compound & symmetry & case & theory & volume [Å³/atom] & observed \\
\hline
CsK$_2$AlO$_3$ & C2/m, monoclinic & - & r2SCAN & 18.9 & - \\
KMnO4 & P21/c & no spin & r²SCAN+rVV10 & 14.8 & KMnO4 (Pnma): volume 16.20 Å³/atom (diffraction) \\
Bi$_6$TeO$_{12}$ & R$\bar{3}$, rhombohedral & - & r2SCAN & 15.7 & - \\
Sb2Te2S & R-3m & - & r²SCAN+rVV10 & 30.0 & - \\
Sc2PtSn & Fm-3m & - & r²SCAN+rVV10 & 19.9 & - \\
Cu2GeTe2Se & Imm2 & - & r2SCAN & 25.2 & - \\
HgZnO$_2$ & R$\bar{3}$m, rhombohedral & - & r2SCAN & 13.4 & - \\
CuGaSeS & I2$_1$2$_1$2$_1$, orthorhombic & - & r²SCAN+rVV10 & 19.9 & - \\
Sr$_3$Ga$_2$O$_6$ & P2$_1$/c, monoclinic & - & r²SCAN0 & 16.1 & - \\
Sr$_2$Ca$_2$P$_2$O & I4/mmm, tetragonal & - & r2SCAN & 24.6 & - \\
Ti$_4$CuO$_2$ & Cmcm, orthorhombic & - & r2SCAN & 12.0 & - \\
gamma-Ti$_3$O$_5$ & - & - & r2SCAN & 10.7 & volume 10.68 Å³/atom (300 K, diffraction) \\
SrCaMgSi2O7 & P21 & - & r2SCAN & 13.3 & - \\
RbCu$_2$VS$_4$ & Ama2, orthorhombic & - & r2SCAN & 22.9 & volume 22.71 Å³/atom (293 K, diffraction) \\
Ba$_2$H$_3$I & P$\bar{3}$m1, trigonal & - & r²SCAN+rVV10 & 23.2 & - \\
Ni$_5$O$_6$ & C2/m, monoclinic & - & HSE06 & 9.6 & - \\
C36 HfZn$_2$ & - & - & r2SCAN & 16.1 & HfZn2 (Fd-3m): volume 16.34 Å³/atom (diffraction) \\
HfCrSi & Pnma, orthorhombic & - & r2SCAN & 15.8 & - \\
orthorhombic W$_2$C & - & - & r2SCAN & 12.4 & - \\
CaNi$_2$GeAs & I4mm, tetragonal & - & r2SCAN & 16.3 & - \\
Hg$_2$ZnS$_3$ & Cmc2$_1$, orthorhombic & - & r2SCAN & 23.6 & - \\
Ce3Rh2Ga2 & Pbcm & - & r2SCAN & 22.3 & - \\
Ni$_{15}$Cu$_4$Ga & P4/mmm, tetragonal & - & r2SCAN & 10.8 & - \\
Zr$_4$Co$_2$In$_4$Sb & P2/m, monoclinic & - & r2SCAN & 20.4 & - \\
Ca$_4$Ni$_2$RhC$_5$ & C2/m, monoclinic & - & r2SCAN & 16.0 & - \\
MgHgTe$_2$ & I$\bar{4}$2d, tetragonal & - & r2SCAN & 34.6 & - \\
CsPO$_3$ & P2$_1$/c, monoclinic & - & r2SCAN & 18.7 & - \\
MnTi$_2$O$_5$ & Cmcm, orthorhombic & - & HSE06 & 11.7 & - \\
Ca4H6O & P42/nmc & - & HSE06 & 14.4 & - \\
double perovskite Ba$_2$CaOsO$_6$ & - & - & r2SCAN & 14.6 & volume 14.60 Å³/atom (diffraction) \\
μ-Mo$_6$Co$_7$ & - & - & r2SCAN & 12.8 & volume 12.90 Å³/atom (diffraction) \\
Mg$_2$SeS & P$\bar{4}$m2, tetragonal & - & r2SCAN & 24.4 & - \\